{"compound": "CaGe2Zn2", "space_group": "#139", "method": "LDA", "volume [Å³ per atom]": 18, "lab value": "volume = 19.23 Å³/atom (diffraction)"}
{"compound": "CoPdNi2", "space_group": "#160", "method": "rMS-RPBEl", "density of states within about 0.2 eV of the Fermi level [states/eV per atom]": 1.098, "mean Fermi velocity [10⁵ m/s]": 3.189, "spin polarisation near the Fermi level [%]": -68.25, "largest spin moment on one atom [μB]": 1.962}
{"compound": "Hg3ZnS3Te", "space_group": "Pm", "method": "Stillinger-Weber (force field)", "bulk modulus [GPa]": 66}
{"compound": "Ta4CSb2P", "space_group": "#164", "method": "PBEsol", "remark": "without LO-TO splitting", "highest zone-center phonon [cm⁻¹]": 594}
{"compound": "VWCu2", "space_group": "#65", "method": "optB86b-vdW", "density of states within about 0.2 eV of the Fermi level [states/eV per atom]": 1.050, "mean Fermi velocity [10⁵ m/s]": 3.579}
{"compound": "Ra2LaBiO6", "space_group": "C2/m", "method": "v2-sregTM", "remark": "doubtful", "hole mass (harmonic mean over directions) [m_e]": 4.401}
{"compound": "Al5C3N", "space_group": "#186", "method": "PBEsol", "volume [Å³ per atom]": 11, "lab value": "volume = 11.22 Å³/atom (diffraction)"}
{"compound": "Zr2Hf3TiO2", "space_group": "Imm2", "method": "PBEsol", "bulk modulus [GPa]": 148}